DFT results

Within PBEsol, triclinic Sr2SeSO6 (P-1, no. 2) (2 + 2 superlattice) is found to have a formation energy of -2.12 eV atom⁻¹.
Within PBE+SOC, tetragonal NbMo3 (P4/mmm, no. 123) (remark: doubtful: it includes the strain energy of another functional's geometry) is found to have a formation energy of -0.07 eV atom⁻¹.
Within PET-OMat-S (machine-learned potential), monoclinic SnPbGe2P2As2 (Cm, no. 8) (2 + 2 superlattice) is found to have a formation energy of 0.08 eV atom⁻¹.
tetragonal ordered Sn0.75Si0.25 (P-4m2, no. 115) was studied in PBE (remark: doubtful: it includes the strain energy of another functional's geometry), where its formation energy equals 0.12 eV atom⁻¹.
Within PBE, rhombohedral Zr3CN (R-3, no. 148) is found to have a formation energy of -1.16 eV atom⁻¹.
orthorhombic Ti2AlBi (Pmma, no. 51) was studied in PBE, where its formation energy equals -0.07 eV atom⁻¹.
Within PBEsol, trigonal AuNiPdIn (P3m1, no. 156) is found to have a formation energy of 0.10 eV atom⁻¹.
MnP-type PdGe was studied in PBEsol, where its formation energy equals -0.52 eV atom⁻¹.
orthorhombic HfTiBC (Pmc21, no. 26) (1 + 1 superlattice) was studied in r2SCAN+rVV10 (remark: doubtful: it includes the strain energy of another functional's geometry), where its formation energy equals -0.70 eV atom⁻¹.
trigonal PdNiSeTe (P3m1, no. 156) was studied in SevenNet-0 (machine-learned potential), where its formation energy equals -0.24 eV atom⁻¹.
In experiments on TiCo2Al (Fm-3m), the formation enthalpy is -220 kJ/mol (powder, 298 K, high-temperature direct synthesis calorimetry). Within PBEsol, TiCo2Al (P4/mmm) (remark: doubtful: it includes the strain energy of another functional's geometry) is found to have a formation energy of -0.56 eV atom⁻¹.
Within PBE, SnPbSeTe (P4/mmm) is found to have a formation energy of -0.37 eV atom⁻¹.
Within PET-OMat-S (machine-learned potential), trigonal Co2PdPtNi2 (P3m1, no. 156) (1 + 1 superlattice) is found to have a formation energy of 0.03 eV atom⁻¹.
Within PBE, trigonal NaBiTeSe (P3m1, no. 156) (1 + 1 superlattice) is found to have a formation energy of -0.46 eV atom⁻¹.
tetragonal NaAgSe (P4/mmm, no. 123) (2 + 2 superlattice) was studied in SevenNet-l3i5 (machine-learned potential), where its formation energy equals -0.56 eV atom⁻¹.
Within LDA, tetragonal Rb2SnCdI6 (P4/m, no. 83) (remark: doubtful: it includes the strain energy of another functional's geometry) is found to have a formation energy of -1.26 eV atom⁻¹.